AsPTe3 in C2/m, monoclinic
functional: PET-OMAD-S+D3(BJ) (machine-learned potential)
formation energy from the elements: 0.0 eV per atom

beta-Zn2V2O7, under 1.5 GPa pressure
functional: CHGNet 0.3.0+D3(BJ) (machine-learned potential)
average volume per atom: 12 Å^3/atom
experiment: Zn2V2O7 (C2/m) at ambient pressure: volume 12.71 Å³/atom (diffraction)

As3Ga3N4Sb2 in P3m1, trigonal
functional: rVV10
mass per unit volume: 5.572 g cm⁻³
average nearest-neighbor distance ⟨dNN⟩: 2.209 angstrom
lattice constant a: 3.215 angstrom
unit-cell edge length c: 24.42 angstrom
As-site bond distance averaged over the first neighbor shell: 2.801 angstrom

SiGe in R3m
functional: GFN1-xTB (tight binding)
average volume per atom: 23 Å^3/atom

ThCu2Sn2 in P4/nmm, tetragonal, +2% biaxial strain parallel to (001), zero out-of-plane strain
functional: DFT (r2SCAN)
ΔE vs. the undeformed cell: 10.49 meV/atom
average in-plane stress (σxx + σyy)/2 (tensile > 0): 3.835 GPa

LiV4Fe3O12 in R-3, rhombohedral
functional: DFT (r2SCAN)
maximum site-projected spin moment: 3.570 μ_B

NaTiSSe in Pmm2, +3% biaxial strain in the (001) plane, other dimensions held
functional: DFT (r2SCAN)
maximum site-projected spin moment: 0.933 μ_B

Ta3SbO10 in Pmm2, orthorhombic, +2.4% uniaxial deformation along [001], cell otherwise fixed
functional: DFT (PBEsol)
orientationally averaged effective hole mass (harmonic average): 2.201 m0
ΔE vs. the undeformed cell: 8.672 meV/atom
uniaxial normal stress (compression negative): 8.545 GPa

AlNb in P4/mmm
functional: DFT (PBE)
average volume per atom: 17 Å^3/atom

Ta2O5 in Pmm2, orthorhombic
functional: vdW-DF-C09
average electron effective mass: 0.55 m0

BaFe2TiO6 in R3, rhombohedral, +2% uniaxial deformation along [0001], cell otherwise fixed
functional: PET-OMat-S (machine-learned potential)
ΔE vs. the undeformed cell: 3.104 meV/atom
uniaxial normal stress (compression negative): 3.877 GPa

Sr3Ti2SnO9 in P4/mmm, tetragonal, ε_biax = +1.5% in the (001) plane
functional: DFT (PBE)
remark: doubtful
orientationally averaged effective hole mass (harmonic average): 1.227 m0